DFT-r2SCAN run on silicon carbide (C2/m, no. 12), under uniaxial strain of -1.2% in the [100] direction finished: volume = 11 Å³ per atom [lab value: unstrained SiC (R3m): volume = 10.33 Å³/atom (diffraction)]
DFT-r2SCAN run on FePd2Rh (I-4m2), at 4 GPa finished: volume = 14 Å³ per atom
optB86b-vdW run on VTaN₂ (Pmma, no. 51) finished: volume = 10 Å³ per atom
DFT-r2SCAN run on SnCa₃Sr₃S₈ (R3̄m, no. 166) finished: volume = 26 Å³ per atom
rigid-ion Morse (force field) run on LN-type zinc metatitanate, under uniaxial strain of +1.6% in the [11̄00] direction finished: volume = 10 Å³ per atom
DFT-HSE06 run on CuCo₄Lu₅ (P4/mmm, no. 123) (remark: doubtful) finished: volume = 19 Å³ per atom
DFT-r2SCAN run on CuSn2GaO4 (C2/m) finished: volume = 14 Å³ per atom
DFT-PBEsol run on Pb₃BeS₂Te₂ (R3m, no. 160) finished: volume = 32 Å³ per atom
r2SCAN+rVV10 run on MgHg3S4 (P-43m) finished: volume = 25 Å³ per atom
HSE06+D3 run on N (Cmcm), +3% uniaxial strain along [010] (remark: doubtful: two programs disagree under rev-vdW-DF2) finished: volume = 22 Å³ per atom
OFR2 run on Cd₂Mg₃Sr (P6/mmm, no. 191) finished: volume = 25 Å³ per atom
SevenNet-l3i5 (machine-learned potential) run on Ir₄Ru (R3̄m, no. 166) finished: volume = 14 Å³ per atom